Calculated properties

r2SCAN gives RuTi₂O₆ (P3̄1m) a maximum atomic magnetic moment μ_max of 1.05 μB, a magnetisation μ0M of 0.00 T and a ferromagnetic stabilization energy relative to the lowest competing magnetic order of -37 meV per magnetic atom.
PBEsol+DMFT at 600 K with a fixed double counting gives FeMn₃Ta₂ (P4/mmm) a magnetic-ion contribution to the states at the poorer edge of the DMFT gap (0 if there is no gap or a wide band sets it) of 0.00 %.
r2SCAN predicts that Ni₅Sr(530) surface (Cmcm) has a specific surface energy of 1.35 J/m2.
HSEsol gives Cu₃Li₇Na₄SiTe₉ (C222₁) a heat of formation of -0.80 eV/atom.
r2SCAN gives CaPtGa2O5 (Pnma) a V/N of 12.1 Å3/atom.
r2SCAN+rVV10 predicts that NaAl(CO₃)₂·10H₂O (P1̄) has a net magnetization of 0.00 μB/atom.
HSE06 predicts that ScCsS₂ (C2/c) has a V/N of 37.4 Å3/atom.
r2SCAN+U gives CrBF₆ (P1̄) a density ρ of 2.84 g/cm^3 and a formation energy with respect to competing phases of 8 meV per atom.
r2SCAN+U predicts that NiWO4 (P2/c) has an energy gain ΔE of the spin-spiral (SS) state vs. the lowest collinear state of 0.0 meV per magnetic atom, a relative reduction in the energy cost of a spin twist due to competing magnetic couplings of 5 %, a spin-spiral turn angle between the closest neighbors that turn, measured from collinear alignment of 0.00 ° and a twist rate of the spin spiral of 0 ° per nm.
r2SCAN+rVV10 gives GaMnCuO₄ (Imma) a density ρ of 5.93 g/cm^3 and a crystal binding energy relative to isolated atoms of 4.90 eV/atom.
r2SCAN predicts that cubic VSrO₃ has a rigidity modulus of 114 GPa and an E-modulus of 288 GPa. In the lab, it shows a shear modulus of 90 GPa and a Young's modulus of 224 GPa.
r2SCAN+rVV10 predicts that GaCoSb₂ (P2₁2₁2₁) has a density ρ of 7.17 g/cm^3, a formation energy with respect to competing phases of 90 meV per atom and a crystal binding energy relative to isolated atoms of 3.49 eV/atom.
r2SCAN+rVV10 gives SnNiLa₂S₆ (Cc) a density ρ of 5.08 g/cm^3, a formation energy with respect to competing phases of 49 meV per atom, a crystal binding energy relative to isolated atoms of 5.04 eV/atom and a total DOS at the Fermi energy of 0.02 per eV per atom.
r2SCAN+DMFT at 600 K with U = 5.4 eV, J = 0.7 eV and a fixed double counting gives Mn₅B₃ (I4/mcm) (u: 5.4, j: 0.7, double counting: fixed, bands: r2scan, kelvin: 600) a magnetic-ion contribution to the states at the poorer edge of the DMFT gap (0 if there is no gap or a wide band sets it) of 0.00 %.
r2SCAN+rVV10 predicts that RuSiO₅ (P4/nmm) has a calculated VBM–CBM gap of 0.00 eV.
HSE06 gives cubic Y2O3 (Ia-3) a calculated VBM–CBM gap of 5.65 eV. As measured, it has a band gap of 5.5 eV (bixbyite).
r2SCAN gives VBiO₄ (P6₂22) a density ρ of 5.29 g/cm^3, a formation energy with respect to competing phases of 97 meV per atom and a crystal binding energy relative to isolated atoms of 5.07 eV/atom. In experiments on VBiO4 (pucherite, Pbcn), the density is 6.69 g/cm³.
r2SCAN+U predicts that RuScFeO₅ (P2₁/c) has a maximum atomic magnetic moment μ_max of 3.86 μB, a magnetisation μ0M of 0.00 T and a ferromagnetic stabilization energy relative to the lowest competing magnetic order of -109 meV per magnetic atom.
HSE06 predicts that defect chalcopyrite Ga₂ZnSe₄ has a calculated minimum direct band gap of 2.52 eV. In the lab, Ga2ZnSe4 (I-4) shows a band gap of 2.2 eV (defect chalcopyrite, 298 K, approximate).
r2SCAN+rVV10 predicts that Li2HfTeO6 (R3) has a net magnetization of 0.00 μB/atom.
r2SCAN gives Ba4IrO6(O2) (C2/m) a density ρ of 6.99 g/cm^3, a formation energy with respect to competing phases of -13 meV per atom and a crystal binding energy relative to isolated atoms of 5.14 eV/atom.
r2SCAN+U+rVV10 predicts that VSn₂O₅ (P2₁/c) (remark: the magnetic order is undecided) has a maximum atomic magnetic moment μ_max of 0.81 μB, a magnetisation μ0M of 0.11 T and a ferromagnetic stabilization energy relative to the lowest competing magnetic order of 0.0 meV per magnetic atom.
HSE06 predicts that Sn₇Tl₅LiCs₆ (P1) has a calculated VBM–CBM gap of 1.19 eV.
r2SCAN gives CaSeO4 (P2/c) a net magnetization of 0.00 μB/atom.
r2SCAN+U gives NiZnCu₂O₅ (P2/m) a heat of formation of -1.02 eV/atom.
r2SCAN+DMFT at 600 K with a fixed double counting, paramagnetic predicts that Ru₂FeP₃ (Pnma) (double counting: fixed, bands: r2scan, kelvin: 600) has a DMFT gap in the paramagnetic phase of 0.0 eV, a mass renormalisation factor within DMFT of 1.50, a Sommerfeld constant per formula unit calculated within DMFT of 16.7 mJ/(mol K²), a largest persistent on-site moment along one axis in the paramagnetic DMFT solution of 0.45 μB and a highest DMFT-calculated instantaneous local moment along the quantization axis of 1.68 μB.
r2SCAN+rVV10 predicts that ordered LaSb₀.₈P₀.₂ (P3̄m1) has a heat of formation of -1.56 eV/atom.
HSE06 gives Ir₂CoTe₄ (Fd3̄m) a heat of formation of -0.42 eV/atom.
r2SCAN predicts that AgBO₂ (I4̄m2) has a net magnetization of 0.00 μB/atom.
PBEsol+U+V (U and V by linear response) gives K3OsNb2O9 (Cmcm) (element: Os) an Eg (PBEsol+U+V) of 1.82 eV.
r2SCAN predicts that WTa₂C₂ (P4/nmm) has a heat of formation of -0.56 eV/atom.
r2SCAN gives TiAuGa (F-43m) a density ρ of 9.44 g/cm^3, a formation energy with respect to competing phases of 17 meV per atom and a crystal binding energy relative to isolated atoms of 4.10 eV/atom.